Simulation summary

When orthorhombic AlB3N2As2 (Pmm2) is calculated with HSE06+D3, the lattice constant a is 3.124 Å, the lattice constant b is 6.854 Å, the lattice constant c is 5.421 Å, the density is 3.394 g/cm³ and the mean distance to the nearest neighbour is 1.734 Å.

We ran r2SCAN on tetragonal BaLaTi2O6 (P4/mmm) (at 20 GPa) and found that its lattice constant a is 3.858 Å, its lattice constant c is 7.687 Å, its density is 6.793 g/cm³, its mean distance to the nearest neighbour is 2.076 Å, its shortest distance from Ti to its first shell of neighbours is 1.911 Å and its longest distance from Ti to its first shell of neighbours is 1.932 Å.

We ran r2SCAN on rhombohedral ZnTiO3 (zinc metatitanate) (R-3) and found that its lattice constant a is 5.083 Å, its lattice constant c is 28.06 Å, its density is 5.118 g/cm³ and its mean distance to the nearest neighbour is 1.893 Å.

We ran HSE06 on CdF2 (Pnma) (+2% biaxial strain in the (010) plane) and found that its lattice constant a is 5.965 Å, its lattice constant b is 3.572 Å, its lattice constant c is 7.192 Å, its density is 6.520 g/cm³, its mean distance to the nearest neighbour is 2.329 Å and its shortest distance from F to its first shell of neighbours is 2.327 Å. In the lab, unstrained CdF2 (Fm-3m) shows a density of 6.33 g/cm³ (298 K).

When rhombohedral PtHgF6 (R-3) (+1.6% uniaxial strain along [0001]) is calculated with HSE06, the lattice constant a is 5.252 Å, the lattice constant c is 15.09 Å, the density is 7.043 g/cm³, the mean distance to the nearest neighbour is 1.987 Å, the shortest distance from F to its first shell of neighbours is 1.939 Å and the longest distance from F to its first shell of neighbours is 1.939 Å. In the lab, unstrained PtHgF6 (LiSbF6 type, R-3) shows a = 5.13, c = 14.81 Å (powder) and a density of 7.55 g/cm³ (powder).

We ran r2SCAN on tetragonal TiMo5Ir2 (P-4m2) and found that its lattice constant a is 4.986 Å, its lattice constant c is 4.946 Å, its density is 12.32 g/cm³, its mean distance to the nearest neighbour is 2.538 Å, its shortest distance from Mo to its first shell of neighbours is 2.473 Å and its longest distance from Mo to its first shell of neighbours is 3.084 Å.

We ran r2SCAN on orthorhombic Zn2GaMg (Pmma) and found that its lattice constant a is 4.037 Å, its lattice constant b is 4.025 Å, its lattice constant c is 8.071 Å, its density is 5.694 g/cm³, its mean distance to the nearest neighbour is 2.734 Å and its shortest distance from Mg to its first shell of neighbours is 2.833 Å.

We ran HSE06 on orthorhombic Cu4InGaAl2S8 (Amm2) and found that its lattice constant a is 7.544 Å, its lattice constant b is 7.539 Å, its lattice constant c is 10.87 Å, its density is 4.024 g/cm³ and its mean distance to the nearest neighbour is 2.295 Å.

We ran r2SCAN on tetragonal Sr2Au10AlGa (P-4m2) (-2% uniaxial strain along [001]) and found that its lattice constant a is 7.255 Å, its lattice constant c is 5.220 Å, its density is 13.55 g/cm³, its mean distance to the nearest neighbour is 2.794 Å, its shortest distance from Au to its first shell of neighbours is 2.610 Å and its longest distance from Au to its first shell of neighbours is 3.286 Å.

We ran r²SCAN+D3(BJ) on monoclinic Ti2PtSe6 (C2/m) and found that its lattice constant a is 15.84 Å, its lattice constant b is 3.607 Å, its lattice constant c is 7.403 Å, its density is 6.287 g/cm³, its mean distance to the nearest neighbour is 2.523 Å and its β of the conventional cell is 107.3 °.

We ran r2SCAN on Hf4Ru5Zn (P4/mmm) and found that its lattice constant a is 3.216 Å, its lattice constant c is 15.62 Å, its density is 13.20 g/cm³, its mean distance to the nearest neighbour is 2.732 Å, its shortest distance from Zn to its first shell of neighbours is 2.676 Å and its longest distance from Zn to its first shell of neighbours is 3.216 Å.

When tetragonal WZnAl2 (I-4m2) is calculated with PBEsol, the lattice constant a is 3.695 Å, the lattice constant c is 8.450 Å, the density is 8.726 g/cm³ and the mean distance to the nearest neighbour is 2.613 Å.

When Ga2In5As2Sb5 (R3m) (at 1.5 GPa) is calculated with r2SCAN, the lattice constant a is 4.419 Å, the lattice constant c is 75.96 Å, the density is 5.708 g/cm³, the mean distance to the nearest neighbour is 2.653 Å, the shortest distance from Sb to its first shell of neighbours is 2.630 Å and the longest distance from Sb to its first shell of neighbours is 2.819 Å.

We ran r2SCAN on Ti8C2N3 (C2/m) (+0.75% biaxial strain in the (001) plane) and found that its lattice constant a is 10.57 Å, its lattice constant b is 6.095 Å, its lattice constant c is 5.165 Å, its density is 4.774 g/cm³, its mean distance to the nearest neighbour is 2.093 Å and its shortest distance from N to its first shell of neighbours is 2.083 Å.

We ran HSE06+D3 on triclinic C10H12O8 (P-1) (at 4 GPa) and found that its lattice constant a is 4.618 Å, its lattice constant b is 6.776 Å, its lattice constant c is 8.230 Å, its density is 1.784 g/cm³, its mean distance to the nearest neighbour is 1.163 Å and its shortest distance from C to its first shell of neighbours is 1.080 Å.

We ran r2SCAN on monoclinic Hf2PtGe (P21/m) (+1.5% biaxial strain in the (001) plane) and found that its lattice constant a is 5.488 Å, its lattice constant b is 3.901 Å, its lattice constant c is 7.601 Å, its density is 13.57 g/cm³, its mean distance to the nearest neighbour is 2.692 Å and its shortest distance from Ge to its first shell of neighbours is 2.636 Å.

We ran r2SCAN on tetragonal Ca3In2O6 (I4/mmm) and found that its lattice constant a is 4.064 Å, its lattice constant c is 19.42 Å, its density is 4.618 g/cm³, its mean distance to the nearest neighbour is 2.125 Å, its shortest distance from O to its first shell of neighbours is 2.058 Å and its longest distance from O to its first shell of neighbours is 2.157 Å.

When trigonal CoNiCu (P3m1) is calculated with PBEsol, the lattice constant a is 2.462 Å, the lattice constant c is 6.100 Å, the density is 9.393 g/cm³, the mean distance to the nearest neighbour is 2.434 Å, the shortest distance from Co to its first shell of neighbours is 2.419 Å and the longest distance from Co to its first shell of neighbours is 2.516 Å.

When trigonal SrAlGeH (P3m1) is calculated with r2SCAN, the lattice constant a is 4.239 Å, the lattice constant c is 4.991 Å, the density is 4.025 g/cm³, the mean distance to the nearest neighbour is 2.117 Å, the shortest distance from H to its first shell of neighbours is 1.728 Å and the longest distance from H to its first shell of neighbours is 1.728 Å. Experimentally, it has a = 4.242 Å (295 K, powder X-ray diffraction).

When orthorhombic Ba2CuO3 (Immm) (-2.4% biaxial strain in the (001) plane) is calculated with r2SCAN, the lattice constant a is 3.706 Å, the lattice constant b is 4.018 Å, the lattice constant c is 13.33 Å, the density is 6.464 g/cm³, the mean distance to the nearest neighbour is 2.201 Å and the shortest distance from Cu to its first shell of neighbours is 1.944 Å.

When tetragonal MgPbSe2 (P4/mmm) is calculated with r2SCAN, the lattice constant a is 4.174 Å, the lattice constant c is 5.896 Å, the density is 6.295 g/cm³ and the mean distance to the nearest neighbour is 2.948 Å.

We ran HSE06 on rhombohedral InGa6Sb7 (R3) and found that its lattice constant a is 11.59 Å, its lattice constant c is 10.73 Å, its density is 5.528 g/cm³ and its mean distance to the nearest neighbour is 2.667 Å.

We ran r2SCAN on tetragonal MnIrPt6 (I4/mmm) (+2.4% biaxial strain in the (001) plane) and found that its lattice constant a is 5.673 Å, its lattice constant c is 7.596 Å, its density is 19.26 g/cm³, its mean distance to the nearest neighbour is 2.762 Å, its shortest distance from Pt to its first shell of neighbours is 2.762 Å and its longest distance from Pt to its first shell of neighbours is 2.837 Å.

When tetragonal Ga3Al2As5 (I-4m2) (-2% biaxial strain in the (001) plane) is calculated with r2SCAN, the lattice constant a is 3.934 Å, the lattice constant c is 28.81 Å, the density is 4.751 g/cm³, the mean distance to the nearest neighbour is 2.437 Å, the shortest distance from Ga to its first shell of neighbours is 2.436 Å and the longest distance from Ga to its first shell of neighbours is 2.440 Å.

We ran PBEsol on orthorhombic CoPt2Cu2Al (Fmm2) (at 12 GPa) and found that its lattice constant a is 4.576 Å, its lattice constant b is 7.670 Å, its lattice constant c is 8.616 Å, its density is 13.25 g/cm³, its mean distance to the nearest neighbour is 2.365 Å and its shortest distance from Pt to its first shell of neighbours is 2.505 Å.

We ran HSE06 on monoclinic PbGe3SSe3 (Cm) (-2.25% uniaxial strain along [010]) and found that its lattice constant a is 14.66 Å, its lattice constant b is 3.889 Å, its lattice constant c is 6.978 Å, its density is 5.890 g/cm³, its mean distance to the nearest neighbour is 2.621 Å and its shortest distance from Se to its first shell of neighbours is 2.572 Å.

When tetragonal La2Ir3RhGe4 (P-4m2) (at 20 GPa) is calculated with r2SCAN, the lattice constant a is 4.148 Å, the lattice constant c is 9.838 Å, the density is 12.24 g/cm³, the mean distance to the nearest neighbour is 2.551 Å, the shortest distance from Ir to its first shell of neighbours is 2.371 Å and the longest distance from Ir to its first shell of neighbours is 2.436 Å.

When tetragonal IrCoAl2 (P4/mmm) (+2% biaxial strain in the (001) plane) is calculated with r2SCAN, the lattice constant a is 2.989 Å, the lattice constant c is 5.715 Å, the density is 9.924 g/cm³, the mean distance to the nearest neighbour is 2.528 Å, the shortest distance from Co to its first shell of neighbours is 2.505 Å and the longest distance from Co to its first shell of neighbours is 2.505 Å.

We ran r²SCAN+D3(BJ) on trigonal NbMo2S3Se3 (P3m1) (-0.5% uniaxial strain along [1-100]) and found that its lattice constant a is 3.278 Å, its lattice constant c is 18.76 Å, its density is 5.857 g/cm³, its mean distance to the nearest neighbour is 2.463 Å, its shortest distance from S to its first shell of neighbours is 2.415 Å and its longest distance from S to its first shell of neighbours is 2.443 Å.

We ran r2SCAN on trigonal Nb2Ti3V4 (P-3m1) (+2% biaxial strain in the (0001) plane) and found that its lattice constant a is 4.762 Å, its lattice constant c is 7.283 Å, its density is 6.191 g/cm³, its longest distance from V to its first shell of neighbours is 2.869 Å and its strain normal to the (0001) plane is -2.127 %.

When monoclinic InGaAl8As4P6 (Pm) (+1.5% biaxial strain in the (001) plane) is calculated with HSE06, the lattice constant a is 6.956 Å, the lattice constant b is 4.011 Å, the lattice constant c is 16.18 Å, the density is 3.294 g/cm³, the mean distance to the nearest neighbour is 2.407 Å and the shortest distance from Al to its first shell of neighbours is 2.353 Å.

We ran r²SCAN+D3(BJ) on trigonal PoBiBr (P3m1) and found that its lattice constant a is 4.346 Å, its lattice constant c is 6.569 Å, its density is 7.694 g/cm³ and its mean distance to the nearest neighbour is 3.109 Å.